Simulation summary

| Formula | Symmetry | System | Theory | Result | expt. |
|---|---|---|---|---|---|
| Si2Y | P6/mmm | under uniaxial strain of -0.8% in the [0001] direction | DFT-PBEsol | mean atomic volume 18.5 Å³ per atom | unstrained Si2Y (P6/mmm): volume = 17.53 Å³/atom (diffraction) |
| BiZnZr | P4/nmm | - | DFT (LDA) | electronic density of states near the Fermi level (within about 0.4 eV) 0.486 states/eV per atom | - |